crystal, symmetry, system, functional, remark, result, measured
MgZnZr4O10, "Amm2, orthorhombic", -, PBE, -, ρ 4.614 g/cc; average nearest-neighbor distance 2.034 Å; a-axis length 10.61 Å; lattice parameter b 3.995 Å; c lattice constant 10.44 Å; average distance from the Zr site to its 6 nearest neighbors 2.118 Å, -
CoPd2Ni, "P4/mmm, tetragonal", biaxially strained by +1.5% in the (110) plane, MACE-MPA-0 (machine-learned potential), -, V/N 13.6 Å³/atom, -
sinoite (disilicon dinitride oxide), -, biaxially strained by +1.2% in the (010) plane, PBEsol, -, strain energy E_s 3.389 meV atom⁻¹; mean in-plane stress σ_∥ (positive = tensile) 3.988 GPa, -
ZrTi2MoSi8, "C222, orthorhombic", uniaxial [001] strain of -1.2%, SevenNet-0 (machine-learned potential), -, V/N 14.6 Å³/atom, -
GdGaAl2O6, "Cm, monoclinic", -, PBEsol, -, a-axis length 12.53 Å; lattice parameter b 3.175 Å; c lattice constant 5.923 Å; ρ 5.403 g/cc; average nearest-neighbor distance 1.843 Å; interaxial angle β in the conventional cell 100.4 degrees, -
CuMn4O8, "R-3m, rhombohedral", -, PET-OMat-S (machine-learned potential), without LO-TO splitting, highest-frequency Γ mode without LO–TO splitting 567 cm-1, -
Nb2WMoSe8, "Imm2, orthorhombic", -, PBE+D3(BJ), -, electronic density of states near the Fermi level (within about 0.4 eV) 0.399 states/eV per atom, -
LuBiAl2O6, "Fm-3m, cubic", -, r²SCAN, -, computed lowest direct bandgap 3.079 eV, -
MnNiF4, "Cmmm, orthorhombic", uniaxial [100] strain of -0.8%, PET-OMat-S (machine-learned potential), -, V/N 12.5 Å³/atom, -
Ti2Hf3Nb2C7, "Imm2, orthorhombic", biaxially strained by +1.5% in the (001) plane, PBEsol, -, V/N 11.5 Å³/atom, -
In5P3Sb2, "Cm, monoclinic", biaxially strained by +1.2% in the (001) plane, r2SCAN+rVV10, -, strain energy E_s 2.319 meV atom⁻¹; mean in-plane stress σ_∥ (positive = tensile) 1.090 GPa, -
Au2P3, "C2/m, monoclinic", P = 6 GPa, PBE, -, V/N 18.3 Å³/atom, Au2P3 (C2/m) at ambient pressure: volume = 18.77 Å³/atom (diffraction)
Cr9Ag2CuO16, "P-4m2, tetragonal", -, PBE+U, -, largest local magnetic moment (spin contribution) 3.120 μB, -
WMoN2, "P3m1, trigonal", -, PBE, -, bulk modulus B_0 279 GPa, -
MoWS2Te2, -, sheet, r²SCAN, -, average nearest-neighbor distance 2.518 Å; thickness between the outermost atoms 3.361 Å; a-axis length 3.366 Å; lattice parameter b 5.833 Å; average distance from the Mo site to its 3 nearest neighbors 2.445 Å, -
MgGeO2, "P4mm, tetragonal", -, LDA, doubtful: it includes the strain energy of another functional's geometry, E_form -1.99 eV atom⁻¹, -
Rb2VF5, "Cmcm, orthorhombic", -, PBE+U, -, net magnetization 0.25 Bohr magnetons per atom, -
TiYO3, "P3m1, trigonal", -, revPBE, -, electronic density of states near the Fermi level (within about 0.2 eV) 0.373 states/eV per atom; spin polarization ratio near the Fermi energy 95.06 %; largest local magnetic moment (spin contribution) 0.805 μB, "TiYO3 (Pnma): ordered moment = 0.77 μB (powder, for Ti, low temperature, neutron diffraction)"
Sn3GeO8, "Immm, orthorhombic", -, HSE06@PBE, -, computed bandgap energy 2.35 eV, -
Al4SbAs3, "P3m1, trigonal", -, RPBE+D3, -, V/N 24.8 Å³/atom, -
WMoP2Cl2, P-6m2, at 3 GPa, PBE+D3(BJ), -, a-axis length 2.984 Å; c lattice constant 12.52 Å; ρ 7.095 g/cc; average nearest-neighbor distance 2.484 Å; shortest P–neighbor distance in the first coordination shell 2.454 Å; maximum distance from P to its first-shell neighbors 2.454 Å, -
RuCoB, "Fmmm, orthorhombic", -, PET-OMat-S (machine-learned potential), -, bulk modulus B_0 258 GPa, -
GaBN2, "Pmm2, orthorhombic", P = 3 GPa, r2SCAN+rVV10, -, maximum distance from N to its first-shell neighbors 1.550 Å; relative volume variation -5.929 %, -
Ti3Co3Ge2Si, "P-6, hexagonal", -, SevenNet-0 (machine-learned potential), -, V/N 13.6 Å³/atom, -